DFT results

crystal, theory, volume [Å³/atom], experiment
Heusler Ni2MnIn, CHGNet 0.3.0 (machine-learned potential), 13.9, volume = 14.01 Å³/atom (diffraction)